Simulation summary

| formula | symmetry | system | method | remark | result | experiment |
|---|---|---|---|---|---|---|
| reaction Ta(N(CH3)2)2* → Ta(N(CH3)2)* + N(CH3)2* on Si-terminated TaSi2(10-12) | - | - | rev-vdW-DF2 | - | Ta-N bond length in the transition state (breaking bond) 3.88 Å; magnitude of the imaginary frequency at the transition state in the rigid-slab approximation 35 1/cm; Bader charge on the adsorbate in the transition state (net) 0.06 e; ΔZPE‡ (forward) -0.03 eV | - |
| InGaZnO₄ (space group R3m) with 6.25% Ge substitution on the In sublattice (7.7×10²⁰ cm⁻³) | - | non-SOC calculation, crystal with distinct Ga and Zn layers, ordered array of charge-neutral dopants, undoped lattice constants from r2SCAN | LAK on r2SCAN geometries | the same calculation in HSE06 missed its lab check | cc component of the optical mass tensor for undoped host bands rigidly filled to the same electron density 0.400 m_e; basal-plane (⊥ c) electron conductivity mass of the pristine host under equivalent rigid-band n-type doping 0.391 m_e | - |
| amorphous Si₂N₂O slab bearing NH₂ (1.7 nm⁻²), OH (3.4 nm⁻²) and NH (3.4 nm⁻²) | - | reaction O-H* + GeCl4 → O-GeCl3* + HCl, 1.18 nm² surface unit cell | optB88-vdW//r2SCAN+rVV10 | not checked against measurements; its edge-sharing tetrahedra may be unusually reactive; one patch of a glass that a learned potential made; the adsorbed by-product has given its proton to another atom; the slab has a lower form | reaction energy to the adsorbed products, relative to the separated reactants -0.62 eV; byproduct desorption energy, E_des 0.44 eV | - |
| monoclinic ZrO2 | P21/c | F on O's site next to interstitial F, charge 0, on the O site with 3 Zr at 2.05 to 2.16 Å, atom: F with 3 Zr at 2.20 to 2.35 Å, 1 F at 2.24 Å and 5 O at 2.39 to 2.63 Å, part of the defect | HSE06 ΔSCF on r2SCAN geometries | such values missed their lab check, which had only other elements | F 1s XPS chemical shift vs. F on the O site (q = +1) -1.06 eV | - |
| zinc-blende GeSi | - | point defect W_{Ge}, ordered host lattice, charge-neutral defect with 2 unpaired electron spins, N_defect = 1 x 10^20 cm^-3 | r2SCAN + T-matrix and Boltzmann transport | this method missed its lab check; leaves out scattering by the defect's spin or reorientation; the real, disordered material conducts heat much less well | average rate of phonon scattering by defects at 0.5 THz from bond-stiffness changes alone 0.018 ns⁻¹; average rate of phonon scattering by defects at 1 THz from bond-stiffness changes alone 0.29 ns⁻¹; average rate of phonon scattering by defects at 1.5 THz from bond-stiffness changes alone 1.7 ns⁻¹; average rate of phonon scattering by defects at 2 THz from bond-stiffness changes alone 7.3 ns⁻¹; average rate of phonon scattering by defects at 3 THz from bond-stiffness changes alone 59 ns⁻¹; average rate of phonon scattering by defects at 4 THz from bond-stiffness changes alone 41 ns⁻¹ | - |
| gas-phase reaction CrO2Cl2 + H2O → CrO2Cl(OH) + HCl | - | - | ωB97M-V//PBE0-D3(BJ) | not checked against measurements; the barrier from the reactants' complex may be much higher | one-step barrier height in enthalpy at 298 K with respect to the free reactants 80.0 kJ/mol; GTS − ΣG(separated reactants) at 298 K and 1 bar, one step 122 kJ/mol; GTS − ΣG(separated reactants) at 500 K and 1 bar, one step 152 kJ/mol; GTS − ΣG(separated reactants) at 700 K and 1 bar, one step 181 kJ/mol | - |
| RhAl | Pm-3m | antisite disorder, long-range order parameter 0.00, where 1 is ordered and 0 random, atoms at rest, averaged over directions | LDA + Kubo-Greenwood on PBEsol geometries | not checked against measurements; the lattice partly rebuilt itself on relaxing; a cell changed shape, which a film might not allow; not fully relaxed | residual (zero-temperature) resistivity 165 μΩ cm | - |
| hydroxylated monoclinic HfO2(-111), with 2.3 terminal OH and 2.3 bridging OH per nm² | - | Si atom (bonded to 4 F, and to 2 O of the surface) of intact adsorbed SiF4, coverage 0.76 per nm² | r2SCAN+rVV10 | - | shortest Si–F bond length 1.62 Å; largest bond length d(Si–F) 1.79 Å; shortest Si–O_surf bond distance 1.79 Å; d_max(Si–O_surf) 1.80 Å; vertical distance above the highest heavy atom of the adsorbate-free surface 0.5 Å | - |
| clean NiSi(010) (Pnma setting, b the shortest axis) | - | surface Ni atom (bonded to 4 Si, and to S of the adsorbate; 0.2 Å above the adsorbate-free surface's top heavy atom) beside intact adsorbed MeSH, adsorbed at an areal density of 0.89/nm² | RPBE ΔSCF on r2SCAN+rVV10 geometries | its lab check passed, but had no case like this; the thin slab distorts; the surface is metastable, as it has a lower form; its calibration, in a metal, may not carry over; at best metastable, as a reacted form is lower | Fermi-referenced Ni 2p3/2 XPS binding energy calibrated to a single measured peak 853.04 eV | - |
| Pd_4/h-BN monolayer | - | lowest total energy among the structures sampled, no cluster-surface reaction | r2SCAN+rVV10 | this method missed its lab check; this method wrongly makes the bulk metal magnetic | E_f/atom, referenced to the bulk metal 2.10 eV | - |
| clean (110)-oriented GaAs surface | - | C atom (in C2H5Zn; bonded to 2 H, C and Zn) of reacted ZnEt2 (split into C2H5Zn (on As) and C2H5 (on Ga)), adsorbed at an areal density of 0.74/nm² | HSE06 ΔSCF on r2SCAN+rVV10 geometries | not checked against measurements; other products may be lower | core-level C 1s binding-energy shift (relative to C bonded to 2 H, C and Zn in gaseous ZnEt2) -0.86 eV | - |
| rutile TiO₂ supercell (8 formula units) with 1 In and 1 Sb substituting for Ti atoms | - | most stable arrangement identified, unstressed, Cm (No. 8), ideal rutile frame with a ≤ b, mechanically clamped monodomain at 0 K | r2SCAN+rVV10 with PBEsol's Born charges and ε∞ | this method missed its lab check; the cell is polar, so this may be a frozen ferroelectric's response; undoped rutile TiO2 comes out much too soft | effective k value along c over ±1 MV/cm 143; induced dipole moment per unit volume at 1 MV/cm along +c or −c, whichever is dielectrically stiffer 10.14 μC cm⁻²; electrostatic energy density stored under a c-axis field of 1 MV/cm in the stiffer sense 4.60 J/cm³; P(1 MV/cm) − P(0) along c in the softer sense 14.93 μC cm⁻²; electrostatic energy density stored under a field of 1 MV/cm applied in the softer sense of the c axis 7.40 J/cm³ | - |
| O_i in a-InGaZnO₄ (quench rate 270 K/ps) | - | at a site where it rests at charge 0 as a peroxide ion, with O bonded to Ga at 1.84 Å, Zn at 2.01 Å, and O bonded to In at 2.13 Å, Fermi level at the conduction band minimum, against ½O2 | HSE06 | a learned potential made the glass; not checked against measurements, and a related check on crystals missed; one site in one model | formation energy of the defect in the 0 charge state 1.08 eV; formation energy of the defect in the -2 charge state -0.90 eV | - |
| bare Si(001)-2×1 | - | band of the wag of H bonded to two Si (mixed with the rock of SiH2 bonded to Ge and Si; wag of SiH2 bonded to Si; one mode per cell) at the reacting site after the step Si2H6(g) → Si2H5* + H* (at the two atoms of one dimer (bare Si and bare Ge)), 2.4 nm² supercell | rev-vdW-DF2 | not checked against measurements; the product may have lower forms | absolute IR intensity A per cell (E-field perpendicular to the surface) 2.1 km/mol | - |
| wet chemical oxidation of the Si-Ge bond in SiGe (cluster model SiH(GeH₃)₂-GeH₃) by aqueous H₂O₂ | - | 3 additional explicit water molecules, 1 M etchant, single-step oxidation | LC-ωPBE-D3(BJ)/SMD//B3LYP-D4 | this method missed its lab check; ωB97M-V's barriers for Ge and SiGe are far above those from measured etch rates | ΔG‡ at 25 °C (maximum rise in G from the reactants or any prior minimum) 171.6 kJ/mol; decadic logarithm of the Eyring–Polanyi rate per bond in s⁻¹ at 25 °C with etchant at 1 mol dm⁻³ -17.3 | - |
| the gas-phase reaction RhCp(CO)2 → RhCp(CO) + CO | - | - | a collision-limit estimate on ωB97M(2)//PBE0-D3(BJ) with Lindemann falloff | not checked against measurements; a ground state's spin is unsure | upper bound on the rate constant as log10(k/s⁻¹), 300 °C, 100 Pa N₂ -3.4 | - |
| gas-phase ion-pair dissociation e⁻ + IrHCl₃ → IrCl₃⁺ + H⁻ + e⁻ | - | - | CCSD(T)//ωB97X-D3(BJ) | not checked against measurements; a ground state's spin is unsure | thermodynamic threshold energy at 0 K 11.36 eV | - |
| amorphous In-Ga oxide (In:Ga = 1:2) | - | O atom (bonded to 3 In and 1 Ga at 2.00 to 2.23 Å), defect-free, quenched sample 2 | r2SCAN | such values missed their lab check; a learned potential made the glass | ¹⁷O C_Q 1.67 MHz; ηQ 0.72 | - |
| gas-phase reaction Pt(CH3)2(cod) → Pt(cod) + C2H6 | - | cod: 1,5-cyclooctadiene | CCSD(T)//PBE0-D3(BJ) | not checked against measurements | heat of reaction, ΔH, at 298 K 177.1 kJ/mol | - |
| dehydrated amorphous SiO₂ with strained, exposed Si sites and 1.4 free OH/nm² | - | B atom (in BCl2; bonded to 2 Cl, and to O of the surface) of reacted BCl3 (split into BCl2 (on O) and Cl (on Si)), adsorbed at an areal density of 0.69/nm² | r2SCAN ΔSCF on r2SCAN+rVV10 geometries | not checked against measurements; one small patch, and a learned potential made the glass; the surface is metastable, as it has a lower form; other products may be lower | B 1s core-level shift with respect to B bound to 3 Cl atoms in gaseous BCl₃ -0.72 eV; ΔBE_initial(B 1s) vs. B bonded to 3 Cl in BCl₃(g) -0.21 eV; final-state term of ΔBE(B 1s) vs. gas-phase BCl₃ (reference B bonded to 3 Cl) -0.51 eV | - |
| p(2×2) asymmetric-dimer reconstruction of clean Ge(100) | - | surface Ge atom (bonded to 3 Ge, and to Cl of the adsorbate; 0.5 Å below the adsorbate-free surface's top heavy atom) beside the adsorbed product of the step MoO2Cl2 → MoO2Cl* + Cl*, adsorbed at an areal density of 0.78/nm² | r2SCAN ΔSCF on r2SCAN+rVV10 geometries | its lab check passed, but had no case like this; a 3p hole stands in for the 3d one; the product may have lower forms | Ge 3d5/2 core-electron binding energy (CEBE) from the adsorbate-free substrate's vacuum level on a scale anchored to one measured line 34.27 eV; EB(Ge 3d5/2) − EB(substrate Ge 3d5/2) 0.47 eV; initial-state component of the Ge 3d5/2 binding energy shift with respect to the substrate line 0.32 eV; ΔBE_final(Ge 3d5/2) vs. substrate peak 0.15 eV | - |
| Ge–O bond cleavage in Ge(OH)₃-OSi(OH)₃, a cluster model of oxidized SiGe, via acidic hydrolysis with H₃O⁺ in aqueous solution | - | with 3 extra explicit water molecules and 1 M etchant, via an associative route | ωB97M-V/SMD//B3LYP-D4 | this method missed its lab check; in ωB97M-V/SMD it lies below a neighboring minimum, so is no barrier from that side; probably too high, as the hydronium must stay beside the bond | free energy of the Ge–O bond-forming transition state TS1 relative to the isolated reactants at 25 °C 43.3 kJ/mol; Gibbs free energy change from the isolated reactants to the second transition state (hydrogen transfer) at 25 °C 60.7 kJ/mol; Gibbs energy of the third activated complex (breaking of the Ge-O bond and transfer of H) minus that of the separated reactants at 25 °C 63.2 kJ/mol | - |
| polar orthorhombic ZrO₂ (space group Pca2_1) with 3.12% of the cations replaced by La and 1.56% of the anions replaced by Cl | - | zero external stress, one Zr₃₁LaO₆₃Cl SQS supercell, one domain, index 1 for the long axis and 3 for the polar axis, pointing along P relative to fluorite | r2SCAN | not checked against measurements | elastic constant C11 325 GPa; elastic constant C22 362 GPa; elastic constant C33 360 GPa; elastic constant C23 120 GPa; elastic constant C13 91 GPa; elastic constant C12 126 GPa | - |
| the aqueous oxidation of the Si-Si bond of Si(OSiH3)(SiH3)2-SiH3 (a cluster model of silicon under its native oxide) by HO2⁻ | - | 3 further explicit waters, etchant at 1 mol/L, multistep oxidation | ωB97M-V/SMD//B3LYP-D4 | this method missed its lab check | reactant-complex free energy at 25 °C, referenced to the free reactants 22.2 kJ/mol; ΔG for forming the first intermediate from the separated reactants at 25 °C, prior to bond cleavage 13.6 kJ/mol; Gibbs energy of the second transition state relative to the separated reactants (Si-O forms and Si-O breaks, 25 °C) 20.6 kJ/mol; Gibbs free energy of the second intermediate (adduct) relative to the separated reactants at 25 °C -6.8 kJ/mol; Gibbs energy of the third transition state relative to the separated reactants (Si-O forms, Si-Si breaks and O-O breaks, 25 °C) 13.9 kJ/mol; ΔGPC relative to isolated reactants (T = 25 °C) -524.4 kJ/mol | - |
| Si on C's site near the interface of SiO2 on the polar faces of 4H-SiC | - | 5.8 Å into the 4H-SiC from interface 2, the C face, (000-1), of 4H-SiC against SiO2, at a site bonded to 4 Si | r2SCAN | one site in one model; the same calculation in HSE06 missed its lab check | effective correlation energy U for defect charge q = +1 0.42 eV | - |
| gaseous Cu(OMe)2 | - | name: dimethoxocopper | PBE0-D3(BJ)//ωB97X-D3(BJ) | not checked against measurements | vertical IE 8.90 eV | - |
| substitutional hydrogen on an oxygen site, H_O, in amorphous indium gallium zinc oxide (In:Ga:Zn = 2:3:1) | - | +1 charge state, H–In bond lengths 1.91 Å and 2.06 Å, shortest H···O distance 2.55 Å | r2SCAN | a learned potential made the glass; this method's wavenumbers just missed their lab check | highest harmonic vibrational frequency of H 1232 1/cm; net charge on H by Bader partitioning -0.48 e | - |
| anion-doped polar o-Hf₀.₅Zr₀.₅O₂ with 3.12% of the anion sites occupied by N and 1.56% of the O sites vacant as charge compensation | - | (001) film, +2% biaxial strain, Hf₁₆Zr₁₆O₆₁N₂ SQS cell, single domain, axis 1 = long axis, axis 3 ∥ P (fluorite reference) | PBEsol | not checked against measurements | piezoelectric coefficient e33 -1.72 C m⁻²; piezoelectric coefficient e31 -2.46 C m⁻²; piezoelectric coefficient e32 -1.68 C m⁻²; piezoelectric coefficient e15 -0.48 C m⁻²; piezoelectric coefficient e24 0.53 C m⁻² | - |
| gas-phase reaction BiH2(OSiMe3) → BiH + SiMe3(OH) | - | - | ωB97M(2)//PBE0-D3(BJ) | not checked against measurements; spin-orbit coupling is treated only roughly | ΔrH(298 K) 12.9 kJ/mol | - |
| gas-phase silylation reaction Pt(CH₃)₂(CO)₂ + SiH₄ → Pt(SiH₃)(CH₃)(CO)₂ + CH₄ | - | - | ωB97X-D3(BJ) | - | TS entropy at 298 K and 1 bar relative to separated reactants (singlet pathway, step 1 of 2) -146.4 J/(mol K); zero-point part of the activation enthalpy with respect to the separated reactants in step 1 of the 2-step singlet mechanism 5.1 kJ/mol | - |
| wurtzite-type AlN with calcium substituted on 16.7% and zirconium on 16.7% of the cation sites | - | (0001) thin film under 0% biaxial strain, one quasirandom Al₃₂Ca₈Zr₈N₄₈ supercell | LDA | not checked against measurements | clamped static relative permittivity perpendicular to the c axis 10.67; static relative permittivity εr along c at constant strain 13.76 | - |
| hexagonal LaRu₃B₂ | P6/mmm | - | r2SCAN | - | unit-cell edge length a 5.581 Å; unit cell dimension c 3.018 Å | a = 5.605, c = 3.006 Å (diffraction) |